When Ti3Pd4 (space group I4/mmm) is calculated with GAM, the cell volume per atom is 16.1 Å³ per atom. We ran HISS on orthorhombic strontium chromium nickel fluoride (SrCr2NiF8) (space group Cmmm) (remark: doubtful) and found that its calculated bandgap is 1.51 eV. When monoclinic C4H8CuN2O4 (space group P21/c) (external pressure of 2 GPa) is calculated with r²SCAN+rVV10, the largest local magnetic moment (spin contribution) is 0.640 Bohr magnetons. When rock-salt YN (space group Fm-3m) (+1.6% biaxial strain in the (110) plane) is calculated with DFT (PBEsol), the cell volume per atom is 14.7 Å³ per atom. Measurements on unstrained YN (Fm-3m) find a volume of 14.50 Å³/atom (diffraction). We ran PET-OMat-S (machine-learned potential) on rhombohedral Sn2Cd3S3Se2 (space group R3m) and found that its cell volume per atom is 30.8 Å³ per atom. We ran LDA (VWN) on tetragonal Pd-Co compound Pd4Co5 (space group I4/mmm) (FM) and found that its net magnetic moment μ is 1.12 μB/atom. We ran DFT (r2SCAN) on orthorhombic ordered W0.75Mo0.25O3 (space group Pmm2) (external pressure of 8 GPa) and found that its cell volume per atom is 13.4 Å³ per atom. We ran DFT (PBEsol) on hexagonal yttrium cobalt scandium sulfide (Y3CoScS7) (space group P63) (lattice fixed to that of Y3CoAlS7) and found that its mean nearest-neighbour distance is 2.432 angstrom and its mean distance between the scandium site and the 4 closest atoms is 2.372 angstrom. When RuW3Ni2Cu2Al8 (space group Fmmm) is calculated with DFT (r2SCAN), the enthalpy of formation is -0.23 eV per atom. We ran PET-MAD-S 1.6 (machine-learned potential) on NbSn2 (space group P6422) and found that its relative energy vs. the Fddd polymorph is 20.99 meV/atom. We ran PET-OMat-S (machine-learned potential) on orthorhombic molybdenum copper boride (MoCu2B4) (space group Immm) (+2.25% [010] uniaxial strain) and found that its cell volume per atom is 9.1 Å³ per atom. When ZrFeNi6 (space group P4/mmm) is calculated with MACE-MPA-0 (machine-learned potential), the softest optical mode frequency at q = 0 (negative if unstable) is 128.6 cm^-1. When cubic potassium tin fluoride (K2SnF6) (space group Fm-3m) is calculated with DFT (PBEsol), the calculated min. direct gap is 5.582 eV. When monoclinic Zr2SnSSe5 (space group Cm) is calculated with rev-vdW-DF2, the cell volume per atom is 25.4 Å³ per atom. When trigonal Cd3ZnSSe3 (space group P3m1) is calculated with DFT (r2SCAN), the enthalpy of formation is -0.75 eV per atom. We ran PET-MAD-S 1.6 (machine-learned potential) on SnGe3Pb6 (space group Imm2) and found that its softest optical mode frequency at q = 0 (negative if unstable) is 17.29 cm^-1. We ran HSE06+D3(BJ) on triclinic C28H12F4N4O2S2 (space group P-1) (external pressure of 3 GPa) (remark: doubtful) and found that its electron effective mass is 1.28 m_0. We ran DFT (r2SCAN) on RuCuAl2 (space group P4/mmm) and found that its cell volume per atom is 13.1 Å³ per atom. We ran DFT (PBEsol) on monoclinic Au-Cu-Al compound Au6CuAl2 (space group C2/m) ((001) in-plane biaxial strain of +3.6%, no out-of-plane cell relaxation) and found that its calculated bandgap is 0.00 eV. When monoclinic zirconium molybdenum tungsten oxide (ZrMoWO8) (space group Cm) (external pressure of 12 GPa) is calculated with revTPSS, the cell volume per atom is 11.9 Å³ per atom. We ran hybrid DFT (HSE06) on trigonal hafnium titanium bismuth arsenide (Hf3TiBi2As2) (space group P3m1) and found that its enthalpy of formation is -0.74 eV per atom. When orthorhombic Ba-Mg-Cd compound BaMg5Cd2 (space group Immm) is calculated with DFT (r2SCAN), the enthalpy of formation is -0.15 eV per atom. When rhombohedral Mg-Pt-Pd-In compound Mg4Pt2PdIn (space group R-3m) is calculated with DFT (r2SCAN), the bulk modulus B is 101 GPa. When cubic Nb-V-Rh compound NbV4Rh (space group F-43m) (-1.5% [001] uniaxial strain) is calculated with PET-MAD-S 1.6 (machine-learned potential), the cell volume per atom is 14.1 Å³ per atom.